Formula & Symmetry & System & Method & Remark & Result & experiment \\
\hline
Ag2 Au4 Pt9 & P$\bar{1}$ & - & PET-OMAD-S (machine-learned potential) & - & Voigt–Reuss–Hill shear modulus 46.98 GPa; Young's modulus (Voigt–Reuss–Hill average) 131.3 GPa; maximum phonon frequency at Γ (simulation cell) 179.6 cm-1; energy relative to the composition-weighted average of Pt$_3$Au$_2$ and Pt$_3$Ag$_2$ in their R$\bar{3}$m forms -5.578 meV atom⁻¹; Poisson's ratio ν$_H$ in the Hill approximation 0.398; polycrystalline longitudinal sound velocity 3.770 km s⁻¹ & - \\
C1 Mo1 V1 & P3m1 & - & optB86b-vdW & - & electronic density of states near the Fermi level (within about 0.4 eV) 0.505 states/eV per atom & - \\
Co5 Ti3 & Cmmm & tungsten atom occupying a titanium lattice site (10-fold site), 1 in 12 & PBEsol & - & a 6.430 Å; unit-cell edge length b 7.622 Å; cell parameter along the c axis 3.848 Å; mean distance between the dopant and its 10 nearest neighbours 2.503 Å; relative variation of the volume per atom 0.258 % & - \\
Nb2 O6 Sn1 & C2/m & - & M11 & - & calculated VBM–CBM gap 8.06 eV & Nb2 O6 Sn1 (C2/c): optical gap = 2.33 eV (roughly, with about 2.45 eV in most powders from a flux, at an unstated temperature, by diffuse reflectance) \\
hexagonal InGaO3 & P63/mmc & Be substituting for Ga, 1 in 6 & HSE06 & - & calculated energy gap between occupied and unoccupied states 0.416 eV; maximum spin magnetic moment on a single atom 0.405 Bohr magnetons & - \\
Ag1 Ba1 La1 S3 & P2$_1$/m & neutral antisite sulfur on the silver sublattice, 24-atom cell & PBEsol+D3(BJ) & doubtful: the moment doesn't fit the electron count, so bands are partly filled on this k-mesh & total magnetic moment per cell 0.851 Bohr magnetons; maximum spin magnetic moment on a single atom 0.257 Bohr magnetons & - \\
K2NiF4-type Ba$_2$ZrO$_4$ & - & (100)-oriented surface, 10.4 Å film & HSE06 & - & ionization potential (IP) 4.53 eV & - \\
Ni1 Ti2 & Fd$\bar{3}$m & germanium atom occupying a nickel lattice site, 1 in 8 & MACE-MPA-0 (machine-learned potential) & - & substitutional energy -0.57 eV & - \\